Computed values

EAM (force field) gives orthorhombic Fe5Ni (Cmmm, no. 65) (+6.75% shear strain between [100] and [010]) a strain energy of 3.498 meV atom⁻¹ and a shear stress of 1.488 GPa.
PBE0 predicts that trigonal NaLiSO (P3m1, no. 156) has a computed smallest direct gap of 2.190 eV.
HSE06 gives AlTaO4 (Cm) (Cm order with 50% unlike pairs) (remark: doubtful: it includes the strain energy of another functional's geometry) an energy relative to the Cmc21 ordering of -41.50 meV atom⁻¹.
PW91 gives hexagonal TiMoTe4 (P-6m2, no. 187) a computed energy gap of 0.00 eV.
GFN1-xTB (tight binding) gives rock salt indium monophosphide (Fm-3m, no. 225) a VRH shear modulus G of 50.69 GPa, a Young's modulus (Voigt–Reuss–Hill average) of 130.1 GPa, an E − E_ZB of -5.46 meV atom⁻¹, a Poisson's ratio (Hill) of 0.283, a longitudinal acoustic velocity (polycrystalline average) of 5.273 km/s and a speed of sound (shear waves, polycrystal) of 2.899 km/s. When InP (F-43m) is measured, the shear modulus is 34 GPa, the Young's modulus is 95 GPa (polycrystal) and the Poisson's ratio is 0.292 (isotropic average of measured elastic constants). When InP (zincblende, F-43m) is measured, the longitudinal speed of sound is 5.13 km/s (300 K) and the transverse speed of sound is 3.1 km/s (300 K).
PBE gives InAg7O4 (C2/m) a DOS near E_F (about ±0.4 eV) of 0.072 states/eV per atom.
GW (G0W0 from PBEsol) gives Al2PBr (R3m) (on the lattice of Ga2PBr) a computed smallest direct gap of 1.400 eV.
PBE predicts that monoclinic HfTaNb5N7 (Cm, no. 8) has an average volume per atom of 11.1 Å3/atom.
PBEsol predicts that HfWTi3C5 (R3m) (-0.5% biaxial strain in the (0001) plane) has a computed energy gap of 0.00 eV.
MACE-MPA-0+D3(BJ) (machine-learned potential) predicts that In8Te2Se3S3 (P3m1) has a formation energy of -0.46 eV/atom.
PBE0 gives trigonal C5Si (P3m1, no. 156) (-1.5% biaxial strain in the (0001) plane) a computed smallest direct gap of 4.893 eV.
LDA gives orthorhombic aluminium (Al) (Cmcm, no. 63) an average volume per atom of 17.0 Å3/atom. Experiment gives Al (Fm-3m) a volume of 16.60 Å³/atom (diffraction).
mBJ gives rhombohedral zinc germanium dinitride (ZnGeN2) (R3m, no. 160) (remark: doubtful: the gap is so narrow that the bands may be crossed or inverted) a computed smallest direct gap of 0.017 eV. As measured, ZnGeN2 (Pna21) has a band gap of 3.2 eV.
rev-vdW-DF2 gives Ge3SSe5 (P3m1) a DOS near E_F (about ±0.2 eV) of 0.262 states/eV per atom.
PBEsol predicts that rhombohedral SnGe2C (R3m, no. 160) has an average volume per atom of 19.3 Å3/atom.
PBEsol gives In2AlAs3 (Cc) a computed smallest direct gap of 0.341 eV.
PBE gives orthorhombic TiTaRe2 (Pmmm, no. 47) a DOS near E_F (about ±0.2 eV) of 0.507 states/eV per atom and an average Fermi velocity of 5.900 10⁵ m/s.
PBEsol predicts that orthorhombic LiTaTeO6 (Imma, no. 74) has a speed of sound (shear waves, polycrystal) of 4.051 km/s and a Debye temperature from elastic constants of 541.4 K.
revPBE gives B2 AlRu (Pm-3m, no. 221) an elastic modulus C44 of 125.2 GPa, a Poisson's ratio (Hill) of 0.272, a longitudinal acoustic velocity (polycrystalline average) of 6.604 km/s, a speed of sound (shear waves, polycrystal) of 3.695 km/s and a Debye temperature from elastic constants of 511.2 K. As measured, it has a Poisson's ratio of 0.28 (polycrystal, experimental column of Table 8).
rev-vdW-DF2 gives trigonal Hf2Zr3S7Se3 (P3m1, no. 156) a harmonic average of the effective mass of holes over crystal directions of 0.309 mₑ.
r2SCAN gives rock salt lead monotelluride (Fm-3m, no. 225) a bulk modulus B of 42 GPa. As measured, it has a bulk modulus of 45.6 GPa (rock salt, 0 K, ultrasonic wave velocity in single crystal).
PBE predicts that hexagonal Pd6Ge2Si (P-62m, no. 189) (+1.2% biaxial strain in the (0001) plane) has an average volume per atom of 15.1 Å3/atom.
r2SCAN gives tetragonal Sr2TiMnO6 (P4/mmm, no. 123) (remark: not the ground state) a computed energy gap of 0.00 eV.
EAM (force field) predicts that Zr2PtAg (P4/mmm) (remark: doubtful: it relaxed to a cell whose proportions differ from the given one's by over 8%) has a bulk modulus B of 129 GPa.
HSE06@PBE gives orthorhombic CsTlBrF2 (Imm2, no. 44) (+2% uniaxial strain along [001]) (remark: doubtful: the step to a band edge, which was taken from another method's bands, may not hold here) a computed energy gap of 3.35 eV.
PBE+D3(BJ) gives monoclinic Hf2TiSnS8 (Cm, no. 8) (+1.5% biaxial strain in the (100) plane) an average volume per atom of 21.6 Å3/atom.
PBE predicts that rhombohedral IrVO3 (R3c, no. 161) (remark: not the ground state) has a magnetic moment of 0.00 μB per atom.
PBEsol+D3(BJ) predicts that orthorhombic Zn7S3Se2Te2 (Imm2, no. 44) (remark: doubtful: it includes the strain energy of another functional's geometry) has a formation energy of -0.57 eV/atom.
TPSS gives Nb3W3C5 (Cm) a DOS near E_F (about ±0.4 eV) of 0.415 states/eV per atom.
PBE+D3(BJ) predicts that tetragonal ordered Ge0.5Si2.5N4 (I-4, no. 82) (-2% uniaxial strain along [110]) has a computed energy gap of 3.66 eV.
LAK gives trigonal Ru2Ir (P-3m1, no. 164) a DOS near E_F (about ±0.2 eV) of 0.920 states/eV per atom and an average Fermi velocity of 6.113 10⁵ m/s.
PBEsol predicts that cubic thulium monoantimonide (TmSb) (Fm-3m, no. 225) (remark: doubtful: the run may have ended in a false, metastable or unconverged electronic or spin state) has a DOS near E_F (about ±0.2 eV) of 6.301 states/eV per atom, an average Fermi velocity of 0.639 10⁵ m/s, a spin polarization ratio near the Fermi energy of -91.59 % and a largest on-site spin moment of 1.428 Bohr magnetons.